Simulation summary

Within GFN1-xTB (tight binding), NbWS3Se [P3m1] (+1% uniaxial strain along [11-20]) is found to have a volume of 17.2 Å³ per atom. ScBi2FeO6 [R3] (+1.2% biaxial strain in the (0001) plane) was studied in DFT (PBEsol), where its volume equals 13.1 Å³ per atom. Within DFT (PBE), LaTaP2Cl2 [R-3m] is found to have a volume of 23.2 Å³ per atom. 2H-SiC was studied in optB86b-vdW, where its volume equals 10.5 Å³ per atom. As measured, it has a volume of 10.34 Å³/atom (diffraction). CuMnP [P4/nmm, tetragonal] (ε_[100] = +2.4%, uniaxial) was studied in DFT (PBE), where its volume equals 12.7 Å³ per atom. Within rev-vdW-DF2, MgGeO₂ [P4mm, tetragonal] is found to have a volume of 15.5 Å³ per atom. Within DFT (PBEsol), HfZrSi₂ [P2₁/c, monoclinic] (ε_[001] = +3%, uniaxial) is found to have a volume of 17.2 Å³ per atom. TiNbN₂ [P6̄m2, hexagonal] was studied in PET-OMAD-S (machine-learned potential), where its volume equals 9.9 Å³ per atom. Ta₂WMoS₈ [Pmm2, orthorhombic] ((010) plane strained biaxially by -3%) was studied in PBE+D3(BJ), where its volume equals 17.1 Å³ per atom. Within PBE+D3, Sn₃SSe₅ [R3, rhombohedral] ((0001) plane strained biaxially by -1.5%) is found to have a volume of 26.3 Å³ per atom. Within PET-OMat-S (machine-learned potential), In₃GaPAs₃ [R3m, rhombohedral] is found to have a volume of 27.4 Å³ per atom. MgCu₃S₄ [P4mm, tetragonal] (under 4 GPa) was studied in DFT (PBE), where its volume equals 17.3 Å³ per atom. HgO [P3₁21, trigonal] was studied in MACE-MPA-0 (machine-learned potential), where its volume equals 18.1 Å³ per atom. In the lab, HgO (Imm2) shows a volume of 16.13 Å³/atom (diffraction). AlSb [Cmcm] (+3% uniaxial strain along [010]) was studied in r²SCAN+D3(BJ)+SOC (remark: doubtful: it relaxed to a cell whose proportions differ from the given one's by over 8%), where its volume equals 24.6 Å³ per atom. In experiments on unstrained AlSb (F-43m), the volume is 28.86 Å³/atom (diffraction). Ba₂TiSnO₆ [P4/mmm, tetragonal] (under 6 GPa) was studied in rigid-ion Morse (force field), where its volume equals 13.0 Å³ per atom. TaMoSSe₃ [P3m1, trigonal] was studied in rev-vdW-DF2, where its volume equals 20.6 Å³ per atom.